First-principles data

Formula; Space group; System; Theory; Remark; Calculated opt. band gap [eV]; experimental value
pyrite-type zinc disulfide; -; geometry optimized with r2SCAN; r2SCAN with independent particles and HSE06's gap, where absorption reaches 1 per μm; by direct transitions alone, 0.65 eV above the indirect gap; 3.15; band gap 2.7 eV
B1 lithium hydride; -; geometry optimized with r2SCAN; G0W0 and the Bethe-Salpeter equation, for the lowest exciton, which may be dark or indirect; -; 5.12; -
paraelectric antimony sulfoiodide; -; based on the r²SCAN-rVV10 crystal structure; r2SCAN with spin-orbit coupling, by independent particles and with the shift to HSE06's gap, where absorption reaches 1 per μm; by direct transitions alone, 0.17 eV above the indirect gap; 2.20; band gap 1.9 eV (powder, room-temperature diffuse reflectance)
KInS2; C2/c; based on the r²SCAN-rVV10 crystal structure; r2SCAN+rVV10 with independent particles and HSE06's gap, where absorption reaches 1 per μm; -; 3.27; -
Pb7Bi4Se13; C2/m; based on the r²SCAN-rVV10 crystal structure; G0W0 and the Wannier-Mott model, for the lowest exciton, which may be dark or indirect; with the binding by the Wannier–Mott model; 0.97; band gap 0.29 eV (monoclinic)
CaZnOS; P63mc; on the r2SCAN structure; r2SCAN with independent particles and HSE06's gap, where absorption reaches 1 per μm; -; 4.07; optical gap 4.5 eV (the peak of the host exciton's band, not its onset, at 10 K, by luminescence excitation spectroscopy, on a powder)
fersmite (calcium metaniobate); -; geometry optimized with r2SCAN; r2SCAN with independent particles and HSE06's gap, where absorption reaches 1 per μm; by direct transitions alone, 0.11 eV above the indirect gap; 5.45; -
calcite-type iron borate; -; structure optimized with r2SCAN+U; r2SCAN+U with independent particles and HSE06's gap, where absorption reaches 1 per μm; -; 3.73; -
chalcopyrite copper indium sulfide; -; geometry optimized with r2SCAN; r2SCAN with independent particles and HSE06's gap, where absorption reaches 1 per μm; -; 1.21; band gap 1.43 eV (chalcopyrite)
stibnite Sb2S3; Pnma; on the r2SCAN+rVV10 structure; r2SCAN+rVV10 with independent particles and HSE06's gap, where absorption reaches 1 per μm; by direct transitions alone, 0.16 eV above the indirect gap; 1.98; band gap 1.72 eV (orthorhombic, 298 K, direct)
Cs3Sb2I9 (cesium antimony iodide); P-3m1; based on the r²SCAN-rVV10 crystal structure; r2SCAN+rVV10 with independent particles and HSE06's gap, where absorption reaches 1 per μm; -; 1.93; band gap 2.05 eV (layered perovskite)
Cs2Hg3I8; Cm; based on the r²SCAN-rVV10 crystal structure; r2SCAN+rVV10 with independent particles and HSE06's gap, where absorption reaches 1 per μm; -; 2.66; -
Li2In2SiSe6; Cc; based on the r²SCAN-rVV10 crystal structure; r2SCAN+rVV10 with independent particles and HSE06's gap, where absorption reaches 1 per μm; -; 2.72; optical gap 2.54 eV (at an unstated temperature)
foordite (tin niobate); -; geometry optimized with r2SCAN; G0W0 and the Bethe-Salpeter equation, for the lowest exciton, which may be dark or indirect; estimated for the indirect exciton, with the direct one at 2.93 eV; 2.80; band gap 2.4 eV
zircon-type ZrSiO4; -; geometry optimized with r2SCAN; G0W0 and the Bethe-Salpeter equation, for the lowest exciton, which may be dark or indirect; estimated for the indirect exciton, with the direct one at 6.52 eV; 6.23; band gap 6.5 eV (body-centred tetragonal, approximate experimental value)
B2 thallium chloride; -; based on the r²SCAN-rVV10 crystal structure; G0W0 and the Wannier-Mott model, for the lowest exciton, which may be dark or indirect; with the binding by the Wannier–Mott model; 3.56; band gap 3.25 eV (CsCl structure, 4.2 K, indirect, X6+ to R6-)
K3Ta2AsS11; Cc; on the r2SCAN structure; G0W0 and the Bethe-Salpeter equation, for the lowest exciton, which may be dark or indirect; -; 2.53; optical gap 2.21 eV (powder, electronic absorption spectroscopy)
NaInSe2; R-3m; geometry optimized with r2SCAN; r2SCAN with independent particles and HSE06's gap, where absorption reaches 1 per μm; by direct transitions alone, 0.55 eV above the indirect gap; 2.39; -
CsVO3; Pbcm; on the r2SCAN structure; r2SCAN with independent particles and HSE06's gap, where absorption reaches 1 per μm; -; 4.76; optical gap 3.4 eV (absorption edge, approximate)
Ca5(BO3)3F; Cm; geometry optimized with r2SCAN; r2SCAN with independent particles and HSE06's gap, where absorption reaches 1 per μm; -; 6.98; -
ZrSe3 (zirconium triselenide); P21/m; based on the r²SCAN-rVV10 crystal structure; r2SCAN+rVV10 with independent particles and r2SCAN+rVV10's gap, where absorption reaches 1 per μm; by direct transitions alone, 0.60 eV above the indirect gap; 1.21; band gap 1.1 eV (single crystal, 295 K, optical absorption)
Zn2MoO4(TeO3); P21; geometry optimized with r2SCAN; G0W0 and the Bethe-Salpeter equation, for the lowest exciton, which may be dark or indirect; -; 4.54; -
rock-salt LiBr; Fm-3m; on the r2SCAN structure; r2SCAN with independent particles and HSE06's gap, where absorption reaches 1 per μm; -; 6.22; band gap 7.6 eV
alpha-magnesium antimonide; -; based on the r²SCAN-rVV10 crystal structure; G0W0 and the Wannier-Mott model, for the lowest exciton, which may be dark or indirect; estimated for the indirect exciton, with the direct one at 2.08 eV, and with the binding by the Wannier–Mott model; 0.94; band gap 0.82 eV (α, 298 K)